Simulation summary

rev-vdW-DF2 predicts that LaRh3Ga2 (P6/mmm, hexagonal) (remark: doubtful) has a density of states N(E) averaged over approximately EF ± 0.2 eV of 0.599 states/eV per atom. r2SCAN meta-GGA predicts that ordered Ta0.5Nb0.5W3 (Cmmm, orthorhombic) has a density of states N(E) averaged over approximately EF ± 0.2 eV of 0.365 states/eV per atom. r2SCAN meta-GGA gives ordered Y2In1.5Ga0.5Se (Pm, monoclinic) (ε_[010] = +1.6%, uniaxial) a density of states N(E) averaged over approximately EF ± 0.2 eV of 0.214 states/eV per atom, an energy difference ΔE with respect to the unstrained lattice of 1.984 meV atom⁻¹ and an axial stress under uniaxial loading (tensile positive) of 1.591 GPa. DFT-LDA gives Zr2WTi3 (R-3m, rhombohedral) a density of states N(E) averaged over approximately EF ± 0.2 eV of 1.748 states/eV per atom. mBEEF predicts that HfTaGe (Fmmm, orthorhombic) has a density of states N(E) averaged over approximately EF ± 0.2 eV of 0.509 states/eV per atom. mBEEF gives NiAu3 (P4/mmm, tetragonal) a density of states N(E) averaged over approximately EF ± 0.2 eV of 0.575 states/eV per atom and an average electron speed at the Fermi level of 5.093 10⁵ m/s. PBEsol+SOC predicts that VSn3 (I4/mmm) has a density of states N(E) averaged over approximately EF ± 0.2 eV of 0.858 states/eV per atom and a largest orbital moment magnitude on any atom of 0.025 μ_B. GGA-PBEsol predicts that CaCu2AgZn2 (P-3m1) has a density of states N(E) averaged over approximately EF ± 0.2 eV of 0.379 states/eV per atom. r2SCAN+SOC predicts that RuCu3 (P-6m2) has a density of states N(E) averaged over approximately EF ± 0.2 eV of 0.723 states/eV per atom. GGA-PBEsol predicts that LaYHgZn (F-43m, cubic) has a density of states N(E) averaged over approximately EF ± 0.2 eV of 1.324 states/eV per atom and an average electron speed at the Fermi level of 2.294 10⁵ m/s. HSE06+D3(BJ) predicts that 1T-TiTe2 (P-3m1) has a density of states N(E) averaged over approximately EF ± 0.2 eV of 0.321 states/eV per atom and an average electron speed at the Fermi level of 5.436 10⁵ m/s. TPSS gives B19 TiAu (Pmma, orthorhombic) a density of states N(E) averaged over approximately EF ± 0.2 eV of 0.835 states/eV per atom, an average electron speed at the Fermi level of 3.162 10⁵ m/s, a degree of spin polarisation around EF of 23.35 % and a largest on-site spin moment of 0.754 μ_B. When TiAu (Pmma) is measured, the ordered moment is 0.15 μB (orthorhombic Pmma, for Ti, neutron diffraction). mBEEF predicts that LaPtP (P63/mmc, hexagonal) (using the LaPtAs cell parameters) has a density of states N(E) averaged over approximately EF ± 0.2 eV of 0.261 states/eV per atom. GGA-PBEsol gives SrCu3Ag2 (P6/mmm, hexagonal) (remark: doubtful) a density of states N(E) averaged over approximately EF ± 0.2 eV of 0.457 states/eV per atom. GGA-PBEsol gives RuIr (P3m1, trigonal) a density of states N(E) averaged over approximately EF ± 0.2 eV of 0.866 states/eV per atom, a directionally averaged bare plasma frequency of 8.678 eV, an intraband plasma energy for polarisation parallel to the basal plane of 9.457 eV, a c-axis Drude plasma frequency of 6.861 eV, a direction-averaged ρλ of 4.782 10⁻¹⁶ Ω m² and an in-plane ρλ product of 3.995 10⁻¹⁶ Ω m². HSE06 hybrid DFT gives TiCuPt (P63/mmc) a density of states N(E) averaged over approximately EF ± 0.2 eV of 0.564 states/eV per atom. TM predicts that L12 ScIr3 (Pm-3m, cubic) has a density of states N(E) averaged over approximately EF ± 0.2 eV of 1.028 states/eV per atom and an average electron speed at the Fermi level of 3.980 10⁵ m/s. r2SCAN+rVV10 predicts that Hf2SSe2Te (P3m1) has a density of states N(E) averaged over approximately EF ± 0.2 eV of 0.179 states/eV per atom. GGA-PBEsol gives Mn2FeNi (Pmm2, orthorhombic) (at 4 GPa) a density of states N(E) averaged over approximately EF ± 0.2 eV of 1.135 states/eV per atom and an average electron speed at the Fermi level of 2.229 10⁵ m/s. BEEF-vdW predicts that Ca2CoO3 (Immm) has a density of states N(E) averaged over approximately EF ± 0.2 eV of 0.473 states/eV per atom, a degree of spin polarisation around EF of -65.58 % and a largest on-site spin moment of 1.211 μ_B. DFT-LDA predicts that CdZn2WAs4 (I-42m, tetragonal) has a density of states N(E) averaged over approximately EF ± 0.2 eV of 0.221 states/eV per atom. GGA-PBEsol predicts that LaScPt2 (Amm2, orthorhombic) has a density of states N(E) averaged over approximately EF ± 0.2 eV of 0.675 states/eV per atom, an average electron speed at the Fermi level of 3.945 10⁵ m/s, an isotropic shear modulus μ (Hill approximation) of 31.88 GPa, an isotropic Young's modulus in the Voigt–Reuss–Hill (VRH) scheme of 87.07 GPa, an isotropic Poisson ratio (VRH) of 0.365 and a polycrystalline P-wave velocity of 3.666 km s⁻¹. HSE06 hybrid DFT gives CrNi2 (P63/mmc) (remark: doubtful: the cell isn't fully relaxed) a density of states N(E) averaged over approximately EF ± 0.2 eV of 0.396 states/eV per atom, a degree of spin polarisation around EF of -8.61 % and a largest on-site spin moment of 3.205 μ_B. MS2 gives SrMg2Si2 (I4/mmm, tetragonal) a density of states N(E) averaged over approximately EF ± 0.2 eV of 0.202 states/eV per atom. HISS predicts that TiZn (P4/nmm, tetragonal) (using the TiAg cell parameters) has a density of states N(E) averaged over approximately EF ± 0.2 eV of 0.649 states/eV per atom. DFT-LDA gives InAl2 (R-3m, rhombohedral) a density of states N(E) averaged over approximately EF ± 0.2 eV of 0.381 states/eV per atom. LAK gives CaRuRhP2 (I-4m2, tetragonal) (using the SrRuRhP2 cell parameters) a density of states N(E) averaged over approximately EF ± 0.2 eV of 0.305 states/eV per atom. SCAN+rVV10 gives BaAlGaSn2 (I-4m2, tetragonal) (using the BaMgGaSn2 cell parameters) a density of states N(E) averaged over approximately EF ± 0.2 eV of 0.348 states/eV per atom. LAK gives SrAl3Si (I4mm, tetragonal) (remark: doubtful) a density of states N(E) averaged over approximately EF ± 0.2 eV of 0.292 states/eV per atom. HSE06+D3(BJ) predicts that VN2S6 (R3, rhombohedral) has a density of states N(E) averaged over approximately EF ± 0.2 eV of 0.311 states/eV per atom. DFT-LDA gives RuCuAl4 (R-3m) a density of states N(E) averaged over approximately EF ± 0.2 eV of 0.378 states/eV per atom. r2SCAN+D3(BJ) predicts that Ti3Zn2Cd (Cmmm) has a density of states N(E) averaged over approximately EF ± 0.2 eV of 0.514 states/eV per atom, a degree of spin polarisation around EF of 15.36 % and a largest on-site spin moment of 0.867 μ_B.